DFT results

At the r2SCAN level, trigonal CaTiSeO6 in P312 (on the lattice of CaGeSeO6) shows a calculated band-gap energy of 2.7 eV.
At the PBEsol+DMFT level, PtMo2Se4Te2 in P3m1 shows a calculated band-gap energy of 0.0 eV.
According to PBEsol, orthorhombic AgSbS2 in Pnma has a cell volume per atom of 23 Å³ per atom. Experimentally, AgSbS2 (C2/c) has a volume of 23.17 Å³/atom (diffraction).
At the PET-OMat-S (machine-learned potential) level, CaCu5-type LaNi5 (+3.38% shear strain between [0001] and [11-20]) shows an energy relative to the unstrained structure of 3.309 meV atom⁻¹ and a τ of 2.197 GPa.
At the PBEsol level, tetragonal Co-Pt-Au-Ni compound Co2Pt4AuNi in P4mm shows a magnetic moment of 0.7 μB/atom.
At the r2SCAN level, antiperovskite Sr3GeO in Pnma (at 6 GPa) (remark: doubtful: the k-mesh, or the interpolation on it, may be too coarse) shows a threshold energy for strong absorption (10 per micrometer) of 0.966 eV, a reflectivity at 589 nm of 35.16 %, a refractive index at 589 nm of 3.559 and an extinction coefficient k at 589 nm of 1.083.
At the rVV10 level, trigonal ReW3S7Te in P3m1 shows a ΔE_f of -0.6 eV atom⁻¹.
At the r2SCAN+SOC level, LaTaO4 in Pbca (-1.2% biaxial strain in the (001) plane) shows an average electron effective mass of 0.52 m₀.
At the TASK level, trigonal SbAlB2P4 in P3m1 shows a DOS within ~0.2 eV of E_F of 0.205 states/eV per atom.
According to HSE06, rocksalt CoO in Fm-3m (+0.8% biaxial strain in the (110) plane) (remark: not the ground state) has a magnetic moment of 1.5 μB/atom.
At the WC level, rhombohedral In2Al5Sb6As in R3m (remark: doubtful: it includes the strain energy of another functional's geometry) shows a ΔE_f of -0.1 eV atom⁻¹.
At the LDA level, CdZnSSe in R3m shows a calculated minimum direct band gap of 0.818 eV. Measurements on Cd0.5Zn0.5S0.5Se0.5 (wurtzite, P63mc) find a band gap of 2.43 eV (film, 300 K, optical transmission).
According to rSCAN, tetragonal V-Cr-Ti compound V2CrTi in P4/mmm has a DOS within ~0.2 eV of E_F of 1.610 states/eV per atom and an avg. Fermi velocity v_F of 3.505 10⁵ m/s.
At the HSE06 level, V6O in P-31m (on the lattice of Ti6O) (remark: doubtful: this method may have relaxed the cell to another structure than the given one) shows a DOS within ~0.2 eV of E_F of 0.835 states/eV per atom.
According to LDA, cubic ordered PuSe0.25S0.75 in Pm-3m (+1.6% biaxial strain in the (001) plane) has a magnetic moment of 2.7 μB/atom.
At the r2SCAN level, tetragonal gold copper arsenide (Au2CuAs) in P4/mmm shows a ΔE_f of 0.1 eV atom⁻¹.
At the LDA level, tetragonal Zr-Mn-Pt compound ZrMnPt2 in I-4m2 (spins parallel) shows a cell volume per atom of 15 Å³ per atom.
At the PBEsol level, hexagonal Fe-Co-Ni compound FeCo4Ni in P6/mmm (on the lattice of FeCo4Pt) shows a DOS within ~0.2 eV of E_F of 0.868 states/eV per atom, a spin polarization ratio near the Fermi energy of -65.44 %, a highest spin moment of any atom of 2.656 μB and a m_L (most magnetic element) of 0.058 μB.
At the r2SCAN level, tetragonal ordered Nb0.8Ta0.2C in I4/m shows a DOS within ~0.2 eV of E_F of 0.345 states/eV per atom, a VRH shear modulus G of 210.6 GPa, an E_Hill of 517.4 GPa, a single-crystal elastic constant C11 of 643.2 GPa, a single-crystal elastic constant C12 of 158.9 GPa and a single-crystal elastic constant C13 of 148.0 GPa.
According to rVV10, Sn2SiPTe2 in P-4m2 has a DOS within ~0.2 eV of E_F of 0.553 states/eV per atom.
At the GAM level, orthorhombic Ru-Co compound RuCo7 in Pmmm shows a DOS within ~0.2 eV of E_F of 1.197 states/eV per atom, a spin polarization ratio near the Fermi energy of -63.85 % and a highest spin moment of any atom of 1.915 μB.
According to r2SCAN, Anh-B (Mg14Si5O24) has a cell volume per atom of 10 Å³ per atom. Experiment gives it a volume of 9.72 Å³/atom (diffraction).
According to rMS-RPBEl, orthorhombic manganese boride (Mn3B4) in Immm has a DOS within ~0.2 eV of E_F of 0.414 states/eV per atom, a spin polarization ratio near the Fermi energy of 5.25 % and a highest spin moment of any atom of 2.082 μB. When it is measured, the ordered moment is 2.92 μB (powder, for Mn, Mn at 2(c) site, neutron diffraction).
According to r2SCAN, trigonal iron nickel germanide (Fe2Ni3Ge) in P-3m1 (at 1.5 GPa) has a magnetic moment of 1.1 μB/atom.
According to MACE-MPA-0 (machine-learned potential), tetragonal Ti-Mo-Cu compound Ti4MoCu3 in P4/mmm has a cell volume per atom of 15 Å³ per atom.
According to HSE06+D3, monoclinic ordered GaSe0.75S0.25 in Cm (Cm order with 50% unlike pairs) has a configurational energy relative to the ordered Cm structure containing 39% unlike pairs of -1.584 meV atom⁻¹.
According to DD-r2SCANH, Al2O3 in Pna21 has a calculated band-gap energy of 8.9 eV. Measurements on Al2O3 (phase not stated) find a band gap of 8.8 eV (direct).
At the PBEsol level, rhombohedral lithium lanthanum sulfide (LiLaS2) in R-3m shows a single-crystal elastic constant C13 of 26.58 GPa, a single-crystal elastic constant C33 of 54.12 GPa, a single-crystal elastic constant C44 of 18.81 GPa, a Poisson's ratio ν_H in the Hill approximation of 0.286, a longitudinal sound velocity v_l (polycrystalline) of 4.362 km s⁻¹ and an aggregate shear-wave velocity V_S of 2.388 km s⁻¹.
According to HSE06, monoclinic Cd3S2Te in Cm (+1.5% biaxial strain in the (001) plane) has a cell parameter a of 7.593 Å, a lattice constant b of 13.16 Å, a cell parameter along the c axis of 7.421 Å, a density ρ of 5.038 g/cm^3, a mean NN distance of 2.608 Å and a shortest S–neighbor distance in the first coordination shell of 2.542 Å.
According to PBEsol, cubic Cr-Ir compound CrIr7 in Fm-3m (+3% biaxial strain in the (111) plane) has a DOS within ~0.2 eV of E_F of 0.921 states/eV per atom, a spin polarization ratio near the Fermi energy of 15.71 %, a highest spin moment of any atom of 2.091 μB, a magnetocrystalline anisotropy energy per unit volume (positive values favor an easy axis) of 0.181 MJ/m³, a m_L (most magnetic element) of 0.095 μB and an energy relative to the unstrained structure of 55.40 meV atom⁻¹.
At the v2-sregTM level, hexagonal Ti-Co compound TiCo7 in P-6m2 (-1.5% biaxial strain in the (0001) plane) (remark: doubtful) shows a DOS within ~0.2 eV of E_F of 1.012 states/eV per atom, a spin polarization ratio near the Fermi energy of -60.39 % and a highest spin moment of any atom of 1.567 μB.
At the OFR2 level, FeB-type ZrGe shows a DOS within ~0.2 eV of E_F of 0.241 states/eV per atom.